## alpha′-InAg3, 10 GPa
GGA-PBEsol results
cell parameter a: 4.033 Å
density ρ: 11.10 g/cm^3
mean nearest-neighbour (NN) spacing: 2.852 Å
minimum distance from Ag to its nearest neighbors: 2.852 Å
longest Ag–neighbour distance in the first coordination sphere: 2.852 Å
change in cell volume: -7.549 %
observed: InAg3 (Pm-3m) at ambient pressure: a = 4.144 Å (diffraction)

## rhombohedral Bi4S3Te3 (space group R3m, no. 160), -0.5% equibiaxial strain in (0001)
PBE0 results
calculated minimum direct band gap: 1.188 eV
observed: unstrained Bi2Te1.5S1.5 (alloy, R-3m): band gap 0.2 eV (ARPES at 10-80 K)

## MnFe2Ta2O8 (space group C2/c)
PBE+U results
net spin moment: 0.00 μ_B/atom

## K2NiF4-type ZrSr2O4, +1.6% equibiaxial strain in (001)
RPBE results
mh* (harmonic average over directions): 1.586 m0
energy difference ΔE with respect to the unstrained lattice: 4.856 meV atom⁻¹
⟨σ∥⟩ (tension positive): 3.139 GPa

## orthorhombic GeSc2SeTe3 (space group Imm2, no. 44)
GGA-PBEsol results
longest Ge–neighbour distance in the first coordination sphere: 3.127 Å

## trigonal OsVBa2O6 (space group P-3m1, no. 164)
PBE+U results
maximum local spin moment: 1.720 Bohr magnetons

## AgSbOS (space group P3m1)
GGA-PBEsol results
E_form: -0.41 eV per atom

## cubic PtHfSi (space group F-43m, no. 216)
GGA-PBE results
E_form: -0.98 eV per atom

## Bi2ZrHfBr2, 2D slab
GGA-PBE results
work function φ: 4.26 eV

## rhombohedral Sb2Se2Te (space group R-3m, no. 166), -1.5% [1-100] uniaxial strain
PBE+D3(BJ) results
wavenumber of the lowest-lying optical phonon at the Brillouin zone centre (negative if imaginary): 58.17 1/cm

## Sn2SSe, sheet, on the lattice of Ge2SSe
GGA-PBE results
EA: 3.19 eV

## orthorhombic CaI2 (space group Pnnm, no. 58), -0.8% [010] uniaxial strain
HSE06@PBE results
calculated minimum direct band gap: 4.640 eV

## RbCdF3 (space group Pm-3m), on the lattice of RbZnF3
GGA-PBEsol results
wavenumber of the lowest-lying optical phonon at the Brillouin zone centre (negative if imaginary): -86.24 1/cm
orientationally averaged electronic relative permittivity εr,∞: 2.610
orientationally averaged refractive index in the long-wavelength limit: 1.615
birefringence (ne − no): 0.000

## TaTeSe, 2D slab
GGA-PBEsol results
work function φ: 5.01 eV

## tetragonal Co9NbTaTi (space group P4mm, no. 99), -1% equibiaxial strain in (001)
GGA-PBE results
density of states N(E) averaged over approximately EF ± 0.4 eV: 1.175 states/eV per atom
energy difference ΔE with respect to the unstrained lattice: 2.910 meV atom⁻¹
⟨σ∥⟩ (tension positive): -3.771 GPa

## tetragonal AlGaP2 (space group P-4m2, no. 115), +0.75% [100] uniaxial strain
rSCAN results
energy difference ΔE with respect to the unstrained lattice: 0.505 meV atom⁻¹
longitudinal stress in uniaxial tension (+) or compression (−): 1.100 GPa

## orthorhombic Sn2GeSiO8 (space group Cmmm, no. 65), -3% [010] uniaxial strain
rigid-ion Morse (force field) results
V/N: 10.1 Å^3/atom

## orthorhombic Ca2K3SbO6 (space group Fddd, no. 70), -2.4% [010] uniaxial strain
GGA-PBEsol results
V/N: 14.6 Å^3/atom

## hexagonal TiO2 (space group P63/mmc, no. 194)
GGA-PBE results
me*: 1.02 m0
observed: TiO2 (anatase, I41/amd): electron mass 1 m_e (approximate)

## tetragonal PbGeC2 (space group P-4m2, no. 115)
GGA-PBE results
calculated minimum direct band gap: 0.438 eV

## monoclinic La2K2SiC3O12 (space group Pm, no. 6), +1.5% equibiaxial strain in (001)
GGA-PBEsol results
longest C–neighbour distance in the first coordination sphere: 1.309 Å
(001) out-of-plane strain: -1.995 %

## zincite (ZnO), -1.5% [11-20] uniaxial strain
HSE06@PBE results
calculated E_gap: 2.55 eV
observed: unstrained ZnO (P63mc): band gap 3.34 eV

## rock-salt AgF (space group Fm-3m, no. 225)
DFT-LDA results
V/N: 13.8 Å^3/atom
observed: volume 14.89 Å³/atom (diffraction)

## rhombohedral Al6NiSr2O12 (space group R-3, no. 148)
PBE+U results
net spin moment: 0.10 μ_B/atom

## SrZrCo4Ge4 (space group C2/m)
GGA-PBEsol results
density of states N(E) averaged over approximately EF ± 0.2 eV: 0.666 states/eV per atom

## wurtzite InP (space group P63mc, no. 186)
r2SCAN meta-GGA results
V/N: 25.7 Å^3/atom
observed: InP (F-43m): volume 25.41 Å³/atom (diffraction)

## orthorhombic Al2GaAs3 (space group Cmcm, no. 63), 2 GPa
PET-MAD-S 1.6 (machine-learned potential) results
V/N: 21.5 Å^3/atom

## stannite Cu2CdSnS4 (space group I-42m)
HSE06 hybrid DFT results
calculated minimum direct band gap: 0.938 eV
observed: band gap 1.29 eV (stannite, direct)

## monoclinic SnGe3Te4 (space group Cm, no. 8)
r2SCAN meta-GGA results
V/N: 29.2 Å^3/atom

## zeta-Zn13Mn
GGA-PBEsol results
net spin moment: 0.10 μ_B/atom

## trigonal W4TaZrN6 (space group P3m1, no. 156), +1% equibiaxial strain in (0001)
GGA-PBEsol results
density of states N(E) averaged over approximately EF ± 0.4 eV: 0.439 states/eV per atom
⟨σ∥⟩ (tension positive): 6.089 GPa

## tetragonal BaTiO3 (space group P4mm), +1% uniaxial strain along [100]
GW (G0W0@PBE) results
calculated E_gap: 3.27 eV
observed: unstrained BaTiO3 (tetragonal, P4mm): band gap 3.2 eV (approximate)